| Crystal | Space group | System | Method | Remark | Result | experiment |
|---|---|---|---|---|---|---|
| tetragonal VFe2 intermetallic | I4/mmm | - | BLYP | doubtful | DOS near EF (about ±0.2 eV) 0.692 states/eV per atom; ⟨vF⟩ 3.588 10⁵ m/s; spin polarization around the Fermi energy -0.92 %; maximum site-projected spin moment 2.086 μB | - |
| cubic Ba2GaNbO6 (barium gallium niobium oxide) | Fm-3m | - | WC | - | theoretical band-gap energy 3.31 eV | - |
| Ag2B2TeS2Se | C2 | +2.4% biaxial strain in the (001) plane | RS-DDH | - | theoretical band-gap energy 1.97 eV | - |
| TaWS2Se2 | P3m1 | - | r2SCAN+D3(BJ) | without LO-TO splitting | highest Γ-point phonon frequency 410 1/cm | - |
| tetragonal SrAg2Si2 (strontium silver silicide) | I4/mmm | - | PBEsol+D3 | doubtful: it includes the strain energy of another functional's geometry | ΔHf -0.39 eV/atom | - |
| ZrRu2Sn | Fm-3m | +0.5% biaxial strain in the (001) plane | rev-vdW-DF2 | - | mean atomic volume 17.1 Å³ per atom | - |
| BeCd3S4 | I-42m | - | GW (G0W0@r2SCAN) | - | theoretical band-gap energy 2.96 eV | - |
| monoclinic BiSb3S4F4 | Pm | - | rVV10 | - | ΔHf -1.31 eV/atom | - |
| tetragonal YAgS2 (yttrium silver sulfide) | P-42_1m | - | PET-MAD-S 1.6 (machine-learned potential) | without LO-TO splitting | highest Γ-point phonon frequency 330 1/cm | - |
| orthorhombic LaAg2Si2 (lanthanum silver silicide) | Fmmm | - | MS0 | - | mean atomic volume 19.3 Å³ per atom | LaAg2Si2 (I4/mmm): volume = 19.63 Å³/atom (diffraction) |
| trigonal FeCoTe2 (iron cobalt telluride) | P-3m1 | - | LDA (VWN) | - | DOS near EF (about ±0.4 eV) 1.111 states/eV per atom | - |
| tetragonal Ba2Zn2AsSbF2 | P4mm | - | PET-MAD-S 1.6 (machine-learned potential) | - | softest optical mode frequency at q = 0 (negative if unstable) 63.81 1/cm | - |
| tetragonal AgZr2Al intermetallic | P4/mmm | using the MgZr2Al cell parameters | DFT-r2SCAN | - | mean nearest-neighbour distance 3.015 Å; mean distance between the silver site and the 12 closest atoms 3.143 Å | - |
| Sc6Sb2PS3 | C2/m | - | DFT-r2SCAN | - | ρ 4.336 g/cm3; mean nearest-neighbour distance 2.664 Å; a-axis lattice constant 6.715 Å; unit-cell parameter b 11.60 Å; cell length c 6.683 Å; conventional unit-cell parameter β 109.6 ° | - |
| rhombohedral SrPtZn2 intermetallic | R-3m | using the SrPtAl2 cell parameters | r2SCAN+SOC | - | DOS near EF (about ±0.2 eV) 0.443 states/eV per atom; ⟨vF⟩ 6.045 10⁵ m/s | - |
| orthorhombic BiSbOS2 | Ima2 | - | DFT-PBEsol | - | ρ 6.583 g/cm3; mean nearest-neighbour distance 2.409 Å; a-axis lattice constant 5.585 Å; unit-cell parameter b 6.748 Å; cell length c 11.00 Å; mean distance between the antimony site and the 2 closest atoms 2.229 Å | - |
| tetragonal ZnTl2SnP4 (zinc thallium tin phosphide) | I-42m | - | DFT-HSE06 | - | ΔHf -0.04 eV/atom | - |
| monoclinic Au2ZnSiS2Se2 | C2 | - | DFT-r2SCAN | - | mean atomic volume 22.3 Å³ per atom | - |
| tetragonal NaLi2BrI2 | I4/mmm | - | DFT-PBEsol | doubtful: the cell and its end members may not have kept one structure | mixing energy relative to Na3BrI2 and Li3BrI2 in the I4/mmm structure 4.658 meV/atom | - |
| tetragonal HfZrGe2O8 | I-4m2 | (100) in-plane biaxial strain of +3%, no out-of-plane cell relaxation | DFT-r2SCAN | without LO-TO splitting | highest Γ-point phonon frequency 847 1/cm | - |
| HgZn3Se2Te2 | P3m1 | +1.5% uniaxial strain along [11-20] | DFT-r2SCAN | - | mean transverse strain ε_trans -0.440 % | - |
| BaNiO3 | P63mc | -3% uniaxial strain along [11-20] | optB88-vdW | doubtful | elastic strain energy 6.300 meV/atom; tension-positive uniaxial stress -5.151 GPa | - |
| monoclinic CaMgPO4F | C2/c | [100], [010] shear strain component = +2.25% | HSE06+BSE | - | binding energy of the lowest Q = 0 exciton 1.032 eV; RI at 589 nm (incl. excitons) 1.700 | unstrained CaMgPO4F (isokite, C2/c): refractive index = 1.594 (at 589 nm, monoclinic) |
| cubic Pd7Hg intermetallic | Fm-3m | - | PET-MAD-S 1.6 (machine-learned potential) | - | arithmetic mean of the Voigt and Reuss shear moduli 42.52 GPa; polycrystalline Young's modulus (Hill) 117.1 GPa; C11 191.3 GPa; C12 142.4 GPa; C44 61.54 GPa; Poisson's ratio (Hill) 0.377 | - |
| monoclinic CuBSSe | Cc | - | DFT-PBEsol | - | mean atomic volume 15.1 Å³ per atom | - |
| orthorhombic Li2GeSiS4 | Fmm2 | - | DFT (LDA) | - | me* 0.34 m_e | - |
| orthorhombic GaAlBAs3 | Imm2 | - | HSEsol | - | theoretical lowest direct bandgap 1.370 eV; directionally averaged hole effective mass (harmonic mean) 0.211 m_e | - |
| cubic PdGaSn intermetallic | F-43m | using the PdAlSn cell parameters | DFT-HSE06 | - | softest optical mode frequency at q = 0 (negative if unstable) 137.5 1/cm | - |
| Cs2HOCl | P21/m | - | mTASK | doubtful | directionally averaged hole effective mass (harmonic mean) 5.775 m_e | - |
| rhombohedral Al5P3AsSb | R3m | - | DFT-r2SCAN | - | mean atomic volume 22.6 Å³ per atom | - |
| triclinic Cd4Zn2Se2Te3S | P1 | (100) in-plane biaxial strain of +1% | DFT (LDA) | - | theoretical lowest direct bandgap 0.455 eV | - |
| trigonal La2Tl2SSe3 | P3m1 | - | DFT-r2SCAN | - | ΔHf -1.69 eV/atom | - |